La5Lu3O12 [Pm] was studied in MACE-MPA-0+D3(BJ) (machine-learned potential), where its volume equals 14 Å³ per atom. Ni4In5Sn3 [P-43m] was studied in MACE-MPA-0 (machine-learned potential), where its volume equals 20 Å³ per atom. Ti2AgAl3 [Cmmm] (+0.75% biaxial strain in the (010) plane) was studied in HSE06 hybrid DFT, where its volume equals 16 Å³ per atom. Within HSEsol, B3AlNSb3 [R3m] is found to have a volume of 17 Å³ per atom. SrPbTi2O6 [Pmm2] was studied in r2SCAN meta-GGA, where its volume equals 12 Å³ per atom. InGa2AlP4 [Amm2] was studied in r2SCAN meta-GGA, where its volume equals 22 Å³ per atom. Hf2TiSSe5 [Cm] (at 1.5 GPa) was studied in rVV10, where its volume equals 23 Å³ per atom. LiMgIrSn [F-43m] was studied in r2SCAN meta-GGA, where its volume equals 16 Å³ per atom. Within r2SCAN meta-GGA, PdFe8 [I4/mmm] is found to have a volume of 12 Å³ per atom. Sn2Ge3C [Imm2] was studied in AM05, where its volume equals 22 Å³ per atom. Within r2SCAN meta-GGA, La2YRu3Si6 [C2/m] is found to have a volume of 19 Å³ per atom. Within GFN1-xTB (tight binding), Ge7Si5C2 [R3m] is found to have a volume of 20 Å³ per atom. Within MACE-MPA-0 (machine-learned potential), CaYPd4Mg2 [P-6m2] is found to have a volume of 20 Å³ per atom. YTe [P4/nmm] was studied in HSE06 hybrid DFT, where its volume equals 29 Å³ per atom. When YTe (Fm-3m) is measured, the volume is 28.57 Å³/atom (diffraction). Within r²SCAN+D4, Rb2LiAgThO4 [Cm] is found to have a volume of 17 Å³ per atom. HfZrS2Te2 [P-3m1] was studied in r²SCAN+rVV10, where its volume equals 26 Å³ per atom. Within DFT-LDA, ZnSi3 [P-6m2] is found to have a volume of 14 Å³ per atom. In4HfO8 [C2/m] was studied in MACE-MPA-0 (machine-learned potential), where its volume equals 15 Å³ per atom. Within MACE-MPA-0 (machine-learned potential), Al4NP3 [Amm2] (at 4 gigapascals) is found to have a volume of 17 Å³ per atom. LuO2 [C2/m] was studied in PET-OMAD-S (machine-learned potential), where its volume equals 12 Å³ per atom. Cu3AsS4 [Pmn21] was studied in GGA-PBEsol, where its volume equals 18 Å³ per atom. In the lab, it shows a volume of 18.27 Å³/atom (diffraction). Within GGA-PBEsol, MnFe2Pb3 [Cmmm] is found to have a volume of 19 Å³ per atom. yttrium sesquisulfide [P-3m1] was studied in SevenNet-0 (machine-learned potential), where its volume equals 24 Å³ per atom. Measurements on Y2S3 (P21/m) find a volume of 23.57 Å³/atom (293 K, diffraction). Within r²SCAN+SOC, ZrTiW4Mo6 [C2/m] is found to have a volume of 16 Å³ per atom.